Calculated properties

When Ru$_2$SiGe$_3$ [P3m1, no. 156] is calculated with GGA-PBEsol, the density of electronic states g(E) within roughly 0.2 eV on either side of the Fermi level is 0.515 states/eV per atom, the free-carrier plasma energy averaged over all directions is 3.886 eV, the Drude plasma frequency for light polarized in the basal plane is 4.242 eV, the intraband plasma energy for polarisation parallel to the c axis is 3.053 eV, the (ρλ)_avg over directions is 14.63 10⁻¹⁶ Ω m² and the basal-plane ρλ is 12.42 10⁻¹⁶ Ω m².

We ran HSEsol+SOC on Ti$_2$AgCuAl$_2$ intermetallic [P-6m2, no. 187] and found that its calculated energy band gap is 0.0 eV.

When Sc$_2$Mg intermetallic [Cmcm, no. 63] is calculated with HSE06, the density of electronic states g(E) within roughly 0.4 eV on either side of the Fermi level is 0.958 states/eV per atom.

When GdSiO [C2/m, no. 12] (+1% [11-20] uniaxial strain) is calculated with GGA-PBEsol, the cell volume per atom is 17 Å³ per atom.

We ran HSEsol on TiZrBi [I4/mmm] and found that its cell volume per atom is 21 Å³ per atom.

When lanthanum lithium zinc silicide (La$_2$LiZnSi$_2$) [P-6m2, no. 187] (lattice fixed to that of La$_2$CuZnSi$_2$) is calculated with r²SCAN, the calculated energy band gap is 0.0 eV.

When calcium tin sulfide (Ca$_2$SnS$_4$) [Pbam, no. 55] is calculated with r²SCAN+D3(BJ)-ATM, the cell volume per atom is 23 Å³ per atom.

We ran r²SCAN on SrMg$_4$Sc intermetallic [F-43m, no. 216] (uniaxially strained by +2.4% along [110], zero transverse strain) and found that its mean distance to the closest neighbouring atom is 3.222 Å, its shortest bond length from Sc to its first coordination sphere is 3.556 Å and its maximum distance from Sc to its first-shell neighbors is 3.798 Å.

When ScTi$_5$W$_2$Zn$_4$ intermetallic [I4/mmm, no. 139] is calculated with PET-OMat-S (machine-learned potential), the E$_f$ is -0.2 eV atom⁻¹.

When GaAl3As3Sb [Pmm2] is calculated with M11, the calculated min. direct gap is 5.754 eV.

We ran r²SCAN on zirconium tungsten molybdenum nitride (ZrWMoN$_2$) [Cc, no. 9] and found that its E$_f$ is -0.7 eV atom⁻¹.

We ran SCAN+rVV10 on rubidium calcium chloride (RbCa$_2$Cl$_5$) [Immm, no. 71] and found that its calculated energy band gap is 5.3 eV.

When InAlPAs [P3m1] (at 1 GPa) is calculated with PET-MAD-S 1.6 (machine-learned potential), the cell volume per atom is 24 Å³ per atom.

We ran LDA on NbMo$_2$ intermetallic [Fd-3m, no. 227] and found that its density of electronic states g(E) within roughly 0.2 eV on either side of the Fermi level is 1.260 states/eV per atom.

We ran GFN1-xTB (tight binding) on In4AlP5 [R3m] and found that its Hill shear modulus is 26.18 GPa, its isotropic Young's modulus in the Voigt–Reuss–Hill (VRH) scheme is 69.55 GPa, its C11 is 105.5 GPa, its C12 is 51.69 GPa, its C13 is 44.15 GPa and its C33 is 117.6 GPa.

When YVN2 [P63/mmc] (on the lattice of YNbN2) is calculated with r²SCAN (remark: without LO-TO splitting), the highest-frequency Γ mode without LO–TO splitting is 618 cm-1.

We ran r²SCAN on SiGe$_3$O$_8$ [P-4, no. 81] (+2.4% (001) biaxial strain) and found that its lowest zone-centre optic mode frequency (negative when imaginary) is 37.30 cm-1.

We ran LDA on copper selenide (Cu$_3$Se$_2$) [R32, no. 155] (lattice fixed to that of Pd$_3$Se$_2$) and found that its density of electronic states g(E) within roughly 0.2 eV on either side of the Fermi level is 1.008 states/eV per atom.

We ran PET-OMAD-S (machine-learned potential) on L12 PtCu$_3$ (+2% [110] uniaxial strain) and found that its cell volume per atom is 12 Å³ per atom.

We ran GGA-PBEsol on ZrTi$_2$Pd$_3$Zn$_6$ intermetallic [Imm2, no. 44] and found that its longitudinal sound velocity v$_l$ (polycrystalline) is 4.767 km/s, its transverse sound velocity v$_t$ of the polycrystalline aggregate is 2.074 km/s and its Debye temperature from elastic wave velocities is 284.4 K.

When NaPbSeCl [R3m] is calculated with GGA-PBEsol, the static dielectric constant ε$_0$ is 15.

We ran SCAN on lanthanum titanium arsenide (LaTiAs) [P4/nmm, no. 129] and found that its E$_f$ is -1.0 eV atom⁻¹.

We ran r²SCAN on MgF2 [Pbcn] (remark: without LO-TO splitting) and found that its highest-frequency Γ mode without LO–TO splitting is 535 cm-1. Measurements on MgF2 (P42/mnm) find a highest zone-centre phonon of 515 cm⁻¹ (polarized Raman scattering at room temperature).

We ran DD-RSH-CAM on Ag2ThBr6 [P-31m] and found that its calculated min. direct gap is 5.576 eV.